Q: What does PBEsol+DMFT give for Mn₆GaGe (P-6m2)?
A: The calculated band gap is 0.00 eV.

Task: estimate the PBE0 result for Sr₆Ca₆SnSi₅ (P-6) (+1.5% biaxial strain in the (0001) plane).
Answer: calculated band gap 0.97 eV

Q: What does HSE06 give for PbMgAsO₄F (C2/c) (on the lattice of CaMgAsO4F)?
A: The calculated band gap is 4.70 eV.

Q: What does optB88-vdW give for Nb2Ni2In (P4/mbm)?
A: The calculated band gap is 0.00 eV.

Q: What does HSE06 give for ordered Sn₀.₇₅Ge₀.₂₅Te (P2/c)?
A: The calculated band gap is 0.44 eV.

In the lab, CuNiO2 (phase not stated) shows a band gap of 2.4 eV (sol-gel film on p-Si).
Q: What does HISS give for CuNiO₂ (Pmmm) (-1% uniaxial strain along [010])?
A: The calculated band gap is 0.00 eV.

Task: estimate the r2SCAN result for Mn₃CuAl₄ (Pmmm) (+2.4% biaxial strain in the (001) plane).
Answer: calculated band gap 0.00 eV

Task: estimate the SCAN+rVV10 result for Ga₃B₄N₄P₃ (R3m) (at 3 GPa).
Answer: calculated band gap 0.00 eV

Task: estimate the optB88-vdW result for RbTaCl₆ (Cmme) (at 2.5 GPa).
Answer: calculated band gap 1.22 eV

Q: What does r2SCAN give for LaRhZn (P-62m)?
A: The calculated band gap is 0.00 eV.

Q: What does HSE06 give for Cs₂GeCl₅Br (I4mm) (+3% uniaxial strain along [001], other dimensions held)?
A: The calculated band gap is 3.36 eV.

Task: estimate the SCAN result for SrLa₂SnO₆ (R-3).
Answer: calculated band gap 4.37 eV

Q: What does HSE06 give for UPdSb2 (P4/nmm) (+1% biaxial strain in the (001) plane)?
A: The calculated band gap is 0.00 eV.

Task: estimate the HSEsol result for Sc5Sb4Se (I4/m).
Answer: calculated band gap 0.00 eV

Task: estimate the HSE06 result for CrBiSe₂ (R-3m) (on the lattice of CrBiS2).
Answer: calculated band gap 0.00 eV

Q: What does HISS give for BaCr2O5 (Pmmn) (+1.5% uniaxial strain along [001])?
A: The calculated band gap is 3.89 eV.

Task: estimate the MGGAC result for ordered FeS₀.₂₅Te₀.₇₅ (P4mm) (+3% biaxial strain in the (001) plane).
Answer: calculated band gap 0.00 eV

Q: What does LDA give for ordered Cd₀.₁₂₅Zn₀.₈₇₅O (P3m1)?
A: The calculated band gap is 0.20 eV.

Q: What does HSE06 give for NaH₆PO₆ (P2₁2₁2₁) (at 2.5 GPa)?
A: The calculated band gap is 7.58 eV.

When GeS2 (amorphous) is measured, the optical gap is 3.15 eV.
Task: estimate the r2SCAN+D3(BJ) result for GeS₂ (P2₁/c).
Answer: calculated band gap 2.65 eV

Experimentally, Al (phase not stated) has a band gap of 0 eV (a metal, no gap).
Task: estimate the HSE06 result for Al (P6/mmm).
Answer: calculated band gap 0.00 eV

Task: estimate the HSEsol result for MgHg2Zn3Te6 (P3m1) (-1.2% biaxial strain in the (10-10) plane).
Answer: calculated band gap 1.04 eV

Experimentally, YCuTe2 (P-3m1) has a band gap of 0.6 eV (low-temperature trigonal, ceramic).
Task: estimate the B1WC result for YCuTe₂ (P-3m1).
Answer: calculated band gap 0.98 eV

In the lab, unstrained WP2 (Cmc21) shows a band gap of 0 eV (a metal, no gap).
Q: What does PBEsol give for β-WP₂ (+6.75% shear strain between [001] and [100])?
A: The calculated band gap is 0.00 eV.